Calculations on rutile GeO2 (P42/mnm) with DFT-PBEsol yield a calculated band gap of 0.93 eV. As measured, it has a band gap of 4.68 eV (rutile). Calculations on tetragonal Nb3NiZn (I4mm, #107) (ε_[100] = -1.6%, uniaxial) with DFT-PBE yield a D(E) averaged from about 0.2 eV below to about 0.2 eV above EF of 0.712 states/eV per atom, an elastic strain energy of 1.656 meV atom⁻¹ and a uniaxial normal stress (compression negative) of -1.919 GPa. Calculations on MnIrCoNi5 (Pmmm) with SevenNet-0 (machine-learned potential) yield a lowest ω_opt(Γ) (< 0 if imaginary) of 87.67 cm^-1. With DFT-PBEsol, we obtain for monoclinic HfSnS4 (Pc, #7) a V/N of 20.3 Å³ per atom. With DFT-PBEsol, we obtain for tetragonal ZrSi3O8 (P-4m2, #115) (-3% isotropic strain within the (001) plane) a cell length a of 5.313 Å, a c of 8.328 Å, a D_calc of 2.144 g/cm^3, an average nearest-neighbor distance of 1.638 Å, a min. O–1NN distance of 1.610 Å and a longest O bond length in the first coordination shell of 1.617 Å. With SevenNet-0+D3(BJ) (machine-learned potential), we obtain for rhombohedral LiKTa2O6 (R3, #146) a ΔHf of -2.72 eV per atom. With WC, we obtain for tetragonal ZrTaCN (P4/mmm, #123) a D(E) averaged from about 0.2 eV below to about 0.2 eV above EF of 0.322 states/eV per atom and an average electron speed at the Fermi level of 8.859 10⁵ m/s. With DFT-PBE, we obtain for hexagonal Co4InBi (P-6m2, #187) a V/N of 14.8 Å³ per atom. Calculations on trigonal Se (P3221) (-1% biaxial strain in the (11-20) plane) with PBE+D3(BJ) yield a lowest ω_opt(Γ) (< 0 if imaginary) of 127.9 cm^-1. With HSE06@PBE, we obtain for trigonal Mg3SeTe2 (P3m1, #156) a calculated direct gap Eg,dir of 2.576 eV. With DFT-r2SCAN, we obtain for MgTiO3 (P4mm) a V/N of 12.4 Å³ per atom. In experiments on MgTiO3 (R-3), the volume is 10.26 Å³/atom (diffraction). Calculations on hexagonal nickel selenide (P63/mmc, #194) (+2% isotropic strain within the (0001) plane) with LAK yield a calculated band gap of 0.00 eV.